Simulation summary

We ran DFT-PBE on Al substituting for Cd in CaCdO2 [P4/mmm] (under +3.6% of biaxial strain in the (001) plane, 1 in 8) and found that its lattice constant a is 3.521 Å, its lattice constant c is 4.615 Å, its mean distance from the doped site to its 6 nearest neighbours is 2.048 Å and its change in volume per atom is -1.130 %.
We ran DFT-PBEsol on C substituting for N in TiWN2 [P-6m2] (5.56% C) and found that its lattice constant a is 2.849 Å, its lattice constant c is 5.573 Å, its mean distance from the doped site to its 6 nearest neighbours is 2.156 Å and its change in volume per atom is 0.315 %.
When Sb substituting for Si in GeSiO4 [Cmmm] (12.5% Sb) is calculated with DFT-PBE, the lattice constant a is 6.225 Å, the lattice constant b is 6.261 Å, the lattice constant c is 2.847 Å, the mean distance from the doped site to its 6 nearest neighbours is 2.040 Å and the change in volume per atom is 4.272 %.
When Nb_Ti (site 1 of 2) in ScTi3N4 [#166] (8.33% Nb) is calculated with DFT-PBEsol, the lattice constant a is 3.022 Å, the lattice constant c is 29.61 Å, the mean distance from the doped site to its 6 nearest neighbours is 2.154 Å and the change in volume per atom is 0.866 %.
We ran DFT-PBEsol on LaB2C2 [#127] and found that its lattice constant a is 5.380 Å and its lattice constant c is 3.915 Å. When LaB2C2 (P4/mbm) is measured, a = 5.402, c = 3.959 Å (diffraction).
When Al substituting for Mg (next to 6 Se) in Mg3SSe2 [P-3m1] (8.33% Al) is calculated with DFT (r2SCAN), the lattice constant a is 3.800 Å, the lattice constant c is 9.308 Å, the mean distance from the doped site to its 6 nearest neighbours is 2.667 Å and the change in volume per atom is -0.025 %.
When Ti2NF2Br [Pmmm] is calculated with DFT-PBEsol, the lattice constant a is 3.105 Å, the lattice constant b is 3.900 Å and the lattice constant c is 6.973 Å.
We ran DFT (LDA) on GaIn2P2As [P3m1] and found that its lattice constant a is 4.070 Å and its lattice constant c is 9.954 Å.